DFT results

germanium monoarsenide (GeAs) (C2/m) was studied in HSE06 with spin-orbit coupling, where its energy gap E_g from the HSE06 hybrid functional with spin–orbit interaction equals 1.78 eV, its HSE06 spin splitting at the valence band maximum equals 0.000 meV, its linear-in-k spin-splitting parameter of the valence band edge from HSE06 equals 0.00 eV Å, its Rashba contribution to the spin texture at the valence band edge (HSE06) equals 0.00 %, its CBM spin splitting (HSE06) equals 0.000 meV and its linear spin-splitting coefficient at the conduction band minimum (HSE06) equals 0.00 eV Å. In experiments on it, the band gap is 0.8 eV (monoclinic layered, single crystal, 77 K, scanning tunnelling spectroscopy). chalcopyrite GaAlAs2 was studied in HSE06 with spin-orbit coupling, where its energy gap E_g from the HSE06 hybrid functional with spin–orbit interaction equals 1.91 eV, its split-off energy Δ_0 at the valence-band maximum in HSE06 equals 0.344 eV, its HSE06 spin splitting at the valence band maximum equals 0.000 meV, its linear-in-k spin-splitting parameter of the valence band edge from HSE06 equals 0.00 eV Å, its Rashba contribution to the spin texture at the valence band edge (HSE06) equals 0.00 % and its CBM spin splitting (HSE06) equals 0.000 meV. Ba2AsF (P21/c) was studied in HSE06 with spin-orbit coupling, where its energy gap E_g from the HSE06 hybrid functional with spin–orbit interaction equals 1.94 eV, its HSE06 spin splitting at the valence band maximum equals 0.000 meV, its linear-in-k spin-splitting parameter of the valence band edge from HSE06 equals 0.00 eV Å, its Rashba contribution to the spin texture at the valence band edge (HSE06) equals 0.00 %, its CBM spin splitting (HSE06) equals 0.000 meV and its linear spin-splitting coefficient at the conduction band minimum (HSE06) equals 0.00 eV Å.